Computed values

Within MS-PBEl, YRu2Sb2 (space group I4/mmm) is found to have a ΔH_f of -0.47 eV atom⁻¹.

BiSb3SSeTe4 (space group #8) was studied in mTASK, where its m_e* equals 0.19 mₑ.

Co7Rh (space group #225) was studied in PBEsol (remark: without LO-TO splitting), where its highest optical phonon frequency at Γ equals 265 1/cm.

Within r²SCAN, RbPtO6I (space group P312) (-0.8% biaxial strain in the (11-20) plane) is found to have an elastic strain energy of 0.637 meV per atom and an avg. in-plane stress (+ = tension) of -0.772 GPa.

As measured, unstrained InS (Pnnm) has a volume of 23.29 Å³/atom (diffraction). InS (space group Pnnm) (+1% biaxial strain in the (001) plane) was studied in vdW-DF2, where its average volume per atom equals 28.7 Å³/atom.

Within LDA, Ga3AuCa2 (space group #8) (under uniaxial strain of -2.4% in the [001] direction) is found to have a mean density of states in a window of roughly ±0.2 eV centred on E_F of 0.380 states/eV per atom.

Within rVV10, Mo2Ti2Se5Te3 (space group #156) is found to have a mean density of states in a window of roughly ±0.4 eV centred on E_F of 0.432 states/eV per atom.

Zr2Hf2CN3 (space group #25) was studied in PET-OMat-S (machine-learned potential), where its incompressibility equals 239 GPa.

Within r²SCAN, barium platinate (space group #63) (lattice fixed to that of SrPtO3) is found to have an average nearest-neighbor distance of 2.118 Å and an average nearest-neighbor distance at the 8-coordinate Ba site of 2.595 Å.

MgCs2Br4 (space group #139) was studied in LDA, where its average high-frequency dielectric constant equals 3.050, its static refractive index n(0) averaged over directions equals 1.746 and its refractive index difference n_e − n_o equals -0.026.

In the lab, unstrained Mg2Si (Fm-3m) shows a highest zone-centre phonon of 266.9 cm⁻¹ (300 K, infrared-active TO mode). β-magnesium silicide (+3% biaxial strain in (110), no Poisson relaxation) was studied in r²SCAN (remark: without LO-TO splitting), where its highest optical phonon frequency at Γ equals 270 1/cm.

AgInAu (space group #166) was studied in r²SCAN, where its average volume per atom equals 22.1 Å³/atom.

Ta3WO6 (space group R3) was studied in r²SCAN, where its ΔH_f equals -2.08 eV atom⁻¹.

Within HSE06+D3, HgF (space group I4/mmm) (at 8 GPa) is found to have a calculated E_g^dir of 3.565 eV.

Within r²SCAN, γ-TaNO (+2.4% biaxial strain in (100), no Poisson relaxation) is found to have a lowest zone-centre optic mode frequency (negative when imaginary) of 56.25 1/cm, an average high-frequency dielectric constant of 6.758 and a static refractive index n(0) averaged over directions of 2.600.

Within r2SCAN+rVV10+SOC, Zn4LuMg2 (space group #139) is found to have a mean density of states in a window of roughly ±0.2 eV centred on E_F of 0.302 states/eV per atom.

Within PBEsol, Sn3PtLa2 (space group #44) (remark: without LO-TO splitting) is found to have a highest optical phonon frequency at Γ of 222 1/cm.

NiKF2Cl2 (space group #123) was studied in r²SCAN (remark: without LO-TO splitting), where its highest optical phonon frequency at Γ equals 494 1/cm.

ScLiI4 (space group #10) was studied in rVV10, where its G_Hill equals 8.74 GPa, its polycrystalline Young's modulus (Hill) equals 22.49 GPa and its Poisson's ratio from the Hill-averaged bulk and shear moduli equals 0.286.

ordered Hf0.75Ti0.25N (space group #47) was studied in HSE06, where its ΔH_f equals -1.76 eV atom⁻¹.

Mg2K2PAs (space group #99) was studied in PET-OMAD-S (machine-learned potential) (remark: without LO-TO splitting), where its highest optical phonon frequency at Γ equals 317 1/cm.

AgNi2Co3 (space group P4/mmm) was studied in HSE06, where its average volume per atom equals 12.6 Å³/atom.

Sr3BaH6Br2 (space group #8) was studied in PBEsol, where its average high-frequency dielectric constant equals 4.540 and its static refractive index n(0) averaged over directions equals 2.131.

oxygen (space group #136) was studied in LDA, where its average volume per atom equals 15.4 Å³/atom.